First-principles data

| Crystal | Space group | System | Method | Cell volume per atom [Å3/atom] | experiment |
|---|---|---|---|---|---|
| YAu2Ge2 | I4/mmm | at 6 GPa | DFT (PBEsol) | 18.4 | - |
| Nb3WS8 | C2/m | - | vdW-DF3-opt2 | 18.4 | - |
| Ti3Ru | Immm | - | r2SCAN+rVV10 | 15.5 | - |
| Ag2PbGeCl6 | R3 | - | r2SCAN meta-GGA | 27.8 | - |
| Mo3Ni | Cmmm | - | AM05 | 14.1 | - |
| EuAgTeF | P4/nmm | - | HSE06 hybrid DFT | 22.8 | - |
| Sc2S | P4/nmm | -0.75% biaxial strain in the (100) plane | DFT (PBEsol) | 19.8 | - |
| LaAg3Al2 | Cmmm | - | HSE06 hybrid DFT | 20.4 | LaAg3Al2 (P6/mmm): volume = 20.21 Å³/atom (diffraction) |
| Ru2Rh4In5Ga | I4mm | - | DFT (PBEsol) | 15.7 | - |
| Sn7C | P-43m | - | PET-OMAD-S (machine-learned potential) | 29.0 | - |
| Sc2CF2 | R-3m | - | PET-MAD-S 1.6+D3(BJ) (machine-learned potential) | 12.9 | - |
| Pd4PtAg4 | I4/mmm | - | EAM (force field) | 15.6 | - |
| TiHfNbC3 | Imm2 | - | mBEEF | 11.1 | - |
| Sn4As7N | R3 | - | vdW-DF2 | 27.6 | - |
| In2GaAlP4 | P-4m2 | - | r2SCAN meta-GGA | 22.9 | - |
| Sc2AlN3 | P-3m1 | +2.4% biaxial strain in the (0001) plane | PET-OMat-S (machine-learned potential) | 10.9 | - |
| GdIr2Si2 | I4/mmm | +1% biaxial strain in the (001) plane | HSEsol | 16.4 | - |
| NbWAl | Imma | - | PET-OMat-S (machine-learned potential) | 16.8 | - |
| ZnPt2In | Pmm2 | +1% biaxial strain in the (010) plane | AM05 | 16.0 | - |
| Cs5NaH4F2 | Cmmm | - | SevenNet-l3i5 (machine-learned potential) | 29.3 | - |
| Ba2Sr3LaCa6 | I4mm | - | r2SCAN meta-GGA | 49.1 | - |
| SrHfIrAl | F-43m | - | DFT (PBEsol) | 18.8 | - |
| LiS8 | P-1 | at 4.5 GPa | rVV10 | 19.0 | - |
| TaRu3In2 | P4/mmm | - | DFT-LDA | 15.6 | - |